Calculated properties

Crystal, Space group, System, Theory, Remark, Result, experimental value
Cu, No. 213, -, DFT (PBEsol), -, electronic density of states near the Fermi level (within about 0.4 eV) 0.338 states/eV per atom, -
V3AlC2, No. 194, -, rSCAN, -, electronic density of states near the Fermi level (within about 0.4 eV) 0.483 states/eV per atom, -
AuIn, No. 156, -, PW91, -, electronic density of states near the Fermi level (within about 0.4 eV) 0.343 states/eV per atom, -
Sn3Si3C4Ge2, No. 156, -0.5% [1-100] uniaxial strain, vdW-DF-cx, -, electronic density of states near the Fermi level (within about 0.4 eV) 0.148 states/eV per atom, -
Zn7SeTe6, No. 166, -, DFT (LDA), -, electronic density of states near the Fermi level (within about 0.4 eV) 0.397 states/eV per atom, -
CsCl-type MnHg, No. 221, -, LDA (VWN), -, electronic density of states near the Fermi level (within about 0.4 eV) 0.662 states/eV per atom; maximum local spin moment 3.705 μ_B, "ordered moment = 3.9 μB (for Mn, neutron diffraction)"
HfZrAlN3, P3m1, -, r2SCAN+rVV10, -, electronic density of states near the Fermi level (within about 0.4 eV) 0.163 states/eV per atom, -
GeSi3C3Sn, No. 6, -, DFT (r2SCAN), -, electronic density of states near the Fermi level (within about 0.4 eV) 0.065 states/eV per atom, -
Bi2Se, No. 164, under biaxial strain of +2.4% in the (10-10) plane, DFT (r2SCAN), -, electronic density of states near the Fermi level (within about 0.4 eV) 0.431 states/eV per atom; E(ε) − E(0) 5.735 meV per atom; direction-averaged in-plane stress σip (positive for tension) 1.135 GPa, -
TaNb2WO8, P-1, -3% uniaxial strain along [010], DFT (r2SCAN), -, electronic density of states near the Fermi level (within about 0.4 eV) 0.387 states/eV per atom; E(ε) − E(0) 11.32 meV per atom; uniaxial stress σ (positive in tension) -11.14 GPa, -
HfNbTi2O8, No. 47, 8 GPa, DFT (r2SCAN), -, electronic density of states near the Fermi level (within about 0.4 eV) 0.363 states/eV per atom, -
orthorhombic LaTiO3, Pnma, +1.5% biaxial strain in the (001) plane, LAK, "doubtful: the average over energy may be far from the value at the Fermi level itself, and can even change the other way", electronic density of states near the Fermi level (within about 0.4 eV) 0.442 states/eV per atom, -
fcc Co, -, "AFM, alternating (001) planes", DFT (LDA), -, electronic density of states near the Fermi level (within about 0.4 eV) 2.147 states/eV per atom; maximum local spin moment 0.000 μ_B, "Co (cubic close-packed (fcc), nanocrystalline, Fm-3m): ordered moment = 1.8 μB (film, 21.6 nm, for Co, 300 K, SQUID magnetometry)"
ordered Sr0.25Ca0.75Si2, No. 21, -, PBE+SOC, doubtful, electronic density of states near the Fermi level (within about 0.4 eV) 0.276 states/eV per atom, -
La2Ru6InSi3, No. 25, +3% axial strain along [001] at fixed cross-section, RPBE, -, electronic density of states near the Fermi level (within about 0.4 eV) 0.828 states/eV per atom, -
CuO2, No. 227, 2 GPa, DFT (PBE), -, electronic density of states near the Fermi level (within about 0.4 eV) 0.775 states/eV per atom; spin polarization near the Fermi level 62.21 %; maximum local spin moment 0.327 μ_B, -
W3VS4Te4, No. 6, -, vdW-DF-C09, -, electronic density of states near the Fermi level (within about 0.4 eV) 0.377 states/eV per atom, -
MoC, No. 194, -, SCAN, -, electronic density of states near the Fermi level (within about 0.4 eV) 0.351 states/eV per atom, -
ordered ZrS1.5Te0.5, No. 31, -, rev-vdW-DF2, -, electronic density of states near the Fermi level (within about 0.4 eV) 0.372 states/eV per atom, -
Sb4Ga3As7, R3m, -, SCAN, -, electronic density of states near the Fermi level (within about 0.4 eV) 0.264 states/eV per atom, -
Co5CuSn6, No. 164, -, WC, -, electronic density of states near the Fermi level (within about 0.4 eV) 0.808 states/eV per atom, -
CoFeGa4O8, No. 216, 9 GPa, DFT (LDA), doubtful, electronic density of states near the Fermi level (within about 0.4 eV) 0.407 states/eV per atom; spin polarization near the Fermi level -99.75 %, -
W2V2S5Te3, No. 8, -, r2SCAN+rVV10, -, electronic density of states near the Fermi level (within about 0.4 eV) 0.419 states/eV per atom, -
NbWSe4, No. 164, "under biaxial strain of -2.4% in the (0001) plane, other dimensions fixed", GFN1-xTB (tight binding), -, electronic density of states near the Fermi level (within about 0.4 eV) 0.610 states/eV per atom; E(ε) − E(0) 10.07 meV per atom; direction-averaged in-plane stress σip (positive for tension) -3.926 GPa, -